DFT results

Experiment gives Zn3Ti (Pm-3m) a volume of 15.20 Å³/atom (diffraction). At the LDA level, Zn3Ti (P4/mmm, #123) shows a volume of 13.7 Å³/atom.

According to r2SCAN+rVV10, BiSn2SbS5 (R3m, #160) has a volume of 25.8 Å³/atom.

At the SevenNet-0 (machine-learned potential) level, Mo3TaCN3 (P3m1, #156) shows a volume of 12.4 Å³/atom.

In experiments on ZnCu2GeSe4 (I-42m), the volume is 21.73 Å³/atom (diffraction). At the r2SCAN level, kesterite ZnCu2GeSe4 shows a volume of 21.8 Å³/atom.

In experiments on unstrained WP2 (Cmc21), the volume is 14.64 Å³/atom (diffraction). At the HISS level, β-WP2 (biaxially strained by -2% in the (001) plane) shows a volume of 14.0 Å³/atom.

When CoLiO2 (R-3m) is measured, the volume is 8.04 Å³/atom (298 K, diffraction). According to r2SCAN, layered CoLiO2 (R-3m, #166) has a volume of 7.9 Å³/atom.

Experiment gives unstrained Bi3Ba2 (Immm) a volume of 38.43 Å³/atom (293 K, diffraction). According to r2SCAN+D3(BJ), Bi3Ba2 (Immm, #71) (biaxially strained by -1% in the (001) plane) has a volume of 38.0 Å³/atom.

At the PBEsol level, PtV5 (Cmmm, #65) shows a volume of 13.1 Å³/atom.

At the PET-OMat-S (machine-learned potential) level, Ni2Rb3CsO4 (Amm2, #38) shows a volume of 24.5 Å³/atom.

According to MACE-MPA-0 (machine-learned potential), YSc2Ba (P4/mmm, #123) has a volume of 34.3 Å³/atom.

At the BEEF-vdW level, Bi6Ga5In (P3m1, #156) (biaxially strained by -3% in the (0001) plane) shows a volume of 34.3 Å³/atom.

At the TPSS level, Zn7Pd (Fm-3m, #225) shows a volume of 13.7 Å³/atom.